CdZnSeTe in Pmm2, #25, +2% axial strain in the [010] direction by PET-OMat-S (machine-learned potential) => strain energy per atom 1.920 meV atom⁻¹, uniaxial tensile stress (negative in compression) 1.025 GPa
ordered Sn0.5Ge0.5Se2 in P-3m1, #164 by r2SCAN+rVV10 => V/N 24.7 Å^3/atom
HfAl2BaO6 in R32, #155 by GGA-PBEsol => hole effective mass (harmonic mean over directions) 1.039 m_0
ordered Sb2Se1.5Te1.5, free-standing 2D crystal by GGA-PBE => IP 5.11 eV
Si5CGe4 in Imm2, +1.5% biaxial strain in the (001) plane by GGA-PBEsol => longest Si bond length in the first coordination shell 2.391 Å, strain perpendicular to the (001) plane -1.211 %
Cr2F3Cl3, free-standing 2D crystal, uniaxially strained in-plane by +2.4%, normal to a shortest lattice vector, remaining dimensions unchanged by GGA-PBE (remark: doubtful) => IP 6.34 eV
TiTl3F6 in Fm-3m, #225 by GGA-PBE => V/N 20.2 Å^3/atom
MnFe2Al in I4/mmm, -1% biaxial strain in the (100) plane by PET-OMat-S (machine-learned potential) => strain energy per atom 3.595 meV atom⁻¹, ⟨σ∥⟩ (tension positive) -5.151 GPa
WVN2 in P-6m2, #187 by GGA-PBEsol => V/N 9.3 Å^3/atom
BiFeO3 in Pm-3m by GGA-PBE => density of states within about 0.2 eV of the Fermi energy 0.526 states/eV per atom, electron spin polarization in an energy window around EF -61.85 %, largest atomic spin magnetic moment 2.403 μ_B [measured: BiFeO3 (R3c): ordered moment 3.75 μB (for Fe)]
rock-salt NbC in Fm-3m, #225 by optB86b-vdW => density of states within about 0.2 eV of the Fermi energy 0.370 states/eV per atom, mean Fermi velocity ⟨vF⟩ 8.027 10⁵ m/s
GaAl3N4 in P-43m, +3.6% shear strain between [001] and [110] by GW (G₀W₀@PBEsol) => theoretical minimum direct band gap 4.629 eV [measured: Al0.75Ga0.25N (alloy, wurtzite, P63mc): band gap 5.25 eV (film, 300 K, deep-UV photoluminescence)]
Zn2Cd2MgS5 in R3m, #160 by mBJ => theoretical bandgap energy 3.02 eV
MnH2O2 in P-3m1, on the lattice of MgH2O2 by DFT-LDA => magnetic moment per atom 1.00 μB/atom
Ga3AlO6 in Cm by SevenNet-0 (machine-learned potential) => V/N 10.7 Å^3/atom
Pt2SnTe6 in P-3m1 by LDA (VWN) => density of states within about 0.2 eV of the Fermi energy 0.489 states/eV per atom